{"compound": "orthorhombic GeS", "space_group": "Pnma", "system": "sheet, 2 layers", "method": "GLLB-SC", "calculated band gap [eV]": 2.47, "observed": "GeS (Pnma): band gap 1.6 eV (nanostructure, 60 layers, absorption edge)"}
{"compound": "diamond-cubic Ge", "space_group": "Fd3̄m", "system": "(111) surface plane, 10.0-Å-thick slab passivated with hydrogen", "method": "PBE", "ionization energy [eV]": 4.51}
{"compound": "H4FeMnO4", "space_group": "P2/m", "system": "sheet, 1 layer", "method": "r²SCAN+rVV10", "remark": "not the ground state", "calculated band gap [eV]": 0.15}
{"compound": "SnGeN2", "space_group": "Ima2", "system": "(010) surface, 7.8 Å film", "method": "HSE06", "electron affinity [eV]": 3.10}
{"compound": "Al₁₂WNbTa₂", "space_group": "Pmmm", "system": "neutral V_Al defect (site 5 of 6), 32 atoms per supercell", "method": "PBEsol", "mean outward shift of the defect site's first shell of neighbours [Å]": -0.037, "largest shift of a host atom [Å]": 0.076}
{"compound": "c-BN", "system": "(110) surface plane, 3.8 Å thick film", "method": "HSEsol", "calculated band gap [eV]": 1.76, "observed": "bulk BN (cubic (zincblende), F-43m): band gap 6.0 eV (indirect)"}
{"compound": "HgZnS2", "space_group": "P3m1", "method": "PBEsol", "lattice constant a [Å]": 3.948, "lattice constant c [Å]": 6.580, "density [g/cm³]": 6.173, "mean distance to the nearest neighbour [Å]": 2.378, "shortest distance between two atoms [Å]": 2.311}
{"compound": "CaRh2", "space_group": "Fd-3m", "system": "Ni substituting for Rh, 1 in 16", "method": "MACE-MPA-0 (machine-learned potential)", "substitution energy [eV]": 0.17}
{"compound": "TiMgN₂", "space_group": "Pnma", "system": "vanadium atom occupying a titanium lattice site, 25% V substitution", "method": "r2SCAN", "lattice constant a [Å]": 6.045, "lattice constant b [Å]": 4.242, "lattice constant c [Å]": 7.040, "mean distance from the doped site to its 5 nearest neighbours [Å]": 1.989, "change in volume per atom [%]": -1.388}
{"compound": "α-Ga2O3", "space_group": "R-3c", "system": "neutral O vacancy, 40-atom cell, Ga-rich", "method": "WC", "remark": "doubtful: it includes the strain energy of another functional's geometry", "formation energy [eV]": 1.48}
{"compound": "Cu₄SrAs₂", "space_group": "R3̄m", "system": "S_As defect, substituted fraction x = 1/8", "method": "PBE", "density of states within about 0.4 eV of the Fermi level [states/eV per atom]": 0.234}
{"compound": "Cr₄TaHfN₆", "space_group": "P3m1", "method": "r2SCAN", "remark": "not the ground state", "density of states within about 0.4 eV of the Fermi level [states/eV per atom]": 0.369, "spin polarisation near the Fermi level [%]": 23.50, "largest spin moment on one atom [μB]": 2.059}
{"compound": "lonsdaleite (C)", "space_group": "P63/mmc", "system": "(10-11) surface, 4.8 Å film, hydrogen-capped", "method": "WC", "remark": "doubtful: it includes the strain energy of another functional's geometry", "surface energy relative to the bulk and H2 molecules [J/m²]": -0.934}
{"compound": "LaOBiS₂", "space_group": "P4/nmm", "system": "nanosheet, 1L", "method": "MACE-MPA-0+D3(BJ) (machine-learned potential)", "formation energy [eV per atom]": -1.87}
{"compound": "Mo₃WS₆Se₂", "space_group": "P3m1", "method": "HSE06@PBE", "calculated widest gap near the Fermi level [eV]": 0.841, "calculated gap between filled and empty levels [eV]": 0.841}
{"compound": "SnSi₃C₂Ge₂", "space_group": "Pmm2", "system": "Sb_Ge defect (2-fold site), at a (001) biaxial strain of +3% (ordered structure's axes), site fraction 1/8", "method": "r2SCAN", "density of states within about 0.4 eV of the Fermi level [states/eV per atom]": 0.207}
{"compound": "dhcp Co", "space_group": "P63/mmc", "method": "PBE", "lattice constant a [Å]": 2.491, "lattice constant c [Å]": 8.071}
{"compound": "MoSeTe", "space_group": "R3m", "system": "nanosheet, 4 layers thick", "method": "PBE+D3(BJ)", "remark": "doubtful", "work function [eV]": 5.39}
{"compound": "CsCl-type TiRu", "method": "revPBE", "density of states within about 0.2 eV of the Fermi level [states/eV per atom]": 0.259, "mean Fermi velocity [10⁵ m/s]": 7.002}
{"compound": "FeB-type TiSi", "space_group": "Pnma", "system": "(100) surface plane, 9.8 Å thick film", "method": "PBEsol", "remark": "doubtful: it includes the strain energy of another functional's geometry", "surface energy [J/m²]": 2.54}
{"compound": "hexagonal LaCl₃", "system": "neutral V_La defect, 24-atom supercell, La-rich conditions", "method": "MACE-MPA-0 (machine-learned potential)", "formation energy [eV]": 11.90}
{"compound": "ScBiSb2Te6", "space_group": "Pm", "method": "MACE-MPA-0+D3(BJ) (machine-learned potential)", "bulk modulus [GPa]": 32}
{"compound": "Mg5ZnO6", "space_group": "C2/m", "system": "neutral O vacancy (next to 6 Mg), 24-atom cell, from the pure elements", "method": "MACE-MPA-0 (machine-learned potential)", "formation energy [eV]": 7.45}
{"compound": "chalcopyrite GaCuTe₂", "system": "(110) surface plane, 6.4 Å thick film", "method": "PBEsol", "ionization energy [eV]": 4.95}
{"compound": "Zr₂Hf₂C₃N", "space_group": "R3̄m", "system": "(112̄0) surface plane, 8.2 Å thick film", "method": "LDA", "remark": "doubtful: it includes the strain energy of another functional's geometry", "surface energy [J/m²]": 3.79}
{"compound": "PbCsBr₂Cl", "space_group": "P4/mmm", "method": "LDA", "hole mass (harmonic mean over directions) [m_e]": 0.180}
{"compound": "Mo4S7Se", "space_group": "P3m1", "method": "GFN1-xTB (tight binding)", "remark": "doubtful: it relaxed to a cell whose proportions differ from the given one's by over 8%", "bulk modulus [GPa]": 52}
{"compound": "TaNbSe3", "space_group": "P21/m", "system": "(010) surface, 6.9 Å film", "method": "r2SCAN", "work function [eV]": 4.92}
{"compound": "Pb2SbAs3O12", "space_group": "P312", "method": "LDA", "electron effective mass [electron masses]": 0.37}
{"compound": "HfSiC₂", "space_group": "R3m", "system": "neutral V_Si defect, 28-atom supercell, elemental reference states", "method": "LDA", "remark": "doubtful: it includes the strain energy of another functional's geometry", "formation energy [eV]": 6.80}
{"compound": "Si₂CGe", "space_group": "P3m1", "system": "neutral V_Ge defect, 36-atom supercell, elemental reference states", "method": "PBEsol", "remark": "doubtful", "formation energy [eV]": -1.73}
{"compound": "NbTaC₂", "space_group": "R3̄m", "system": "W_Ta defect, substituted fraction x = 1/8", "method": "PBEsol", "substitution energy [eV]": 1.65}